{"formula": "ordered PtGe0.25Si0.75", "sg": "No. 6", "xc": "MACE-MPA-0 (machine-learned potential)", "lowest zone-centre optic mode frequency (negative when imaginary) [cm-1]": 21.62}
{"formula": "skutterudite Os4EuSb12", "case": "+3% uniaxial strain along [111]", "xc": "DFT-PBE", "net magnetization [Bohr magnetons per atom]": 0.36, "expt.": "unstrained Os4EuSb12 (filled skutterudite, Im-3): saturation moment per atom = 0.353 μB (single crystal, printed per Eu)"}
{"formula": "ZrSnS2Se2", "case": "sheet, +0.5% biaxial strain in its plane", "xc": "DFT-r2SCAN", "strain energy [meV/atom]": 0.517, "mean in-plane 2D stress (positive = tensile) [N/m]": 0.407}
{"formula": "In2GaScO6", "sg": "No. 146", "case": "+3.6% shear strain between [11-20] and [0001]", "xc": "DFT-PBEsol", "average electron effective mass [m0]": 0.28}
{"formula": "NbOsO4", "sg": "Cmmm", "xc": "DFT-r2SCAN", "remark": "doubtful", "c lattice constant [Å]": 2.886}
{"formula": "Ge5C3", "sg": "No. 215", "case": "-1% uniaxial strain along [001]", "xc": "GFN1-xTB (tight binding)", "lowest zone-centre optic mode frequency (negative when imaginary) [cm-1]": 112.5}
{"formula": "Al2InY2N5", "sg": "No. 160", "xc": "DFT-PBEsol", "average volume per atom [A^3/atom]": 11.6}
{"formula": "NaK2Cl3", "sg": "No. 164", "xc": "SevenNet-l3i5 (machine-learned potential)", "average volume per atom [A^3/atom]": 29.1}
{"formula": "ordered Sn0.5Ge0.5O", "sg": "No. 129", "xc": "DFT-HSE06", "theoretical lowest direct band-gap energy E_dir [eV]": 2.705}
{"formula": "ordered Ge0.3Si0.7", "sg": "No. 8", "xc": "GFN1-xTB (tight binding)", "average volume per atom [A^3/atom]": 22.6}
{"formula": "GaAuSe2", "sg": "No. 156", "xc": "DFT-PBE", "remark": "doubtful", "volumetric mass density [g/cc]": 6.609}
{"formula": "ReO3-type WO3", "case": "+2% uniaxial strain along [001], other dimensions held", "xc": "rev-vdW-DF2", "remark": "without LO-TO splitting", "highest Γ-point phonon frequency [cm-1]": 566}
{"formula": "vacancy-ordered double perovskite PtCs2I6", "case": "+1.6% biaxial strain in the (111) plane", "xc": "SevenNet-0 (machine-learned potential)", "average volume per atom [A^3/atom]": 45.6, "expt.": "unstrained PtCs2I6 (Fm-3m): volume = 38.59 Å³/atom (diffraction)"}
{"formula": "Hg3Cd5S4Se4", "sg": "No. 160", "xc": "PET-OMat-S (machine-learned potential)", "formation enthalpy [eV/atom]": -0.45}
{"formula": "Ta4CBr", "sg": "No. 99", "xc": "MACE-MPA-0 (machine-learned potential)", "formation enthalpy [eV/atom]": -0.09}
{"formula": "Ge3SSe5", "case": "sheet", "xc": "DFT (LDA)", "remark": "doubtful", "work function [eV]": 5.71}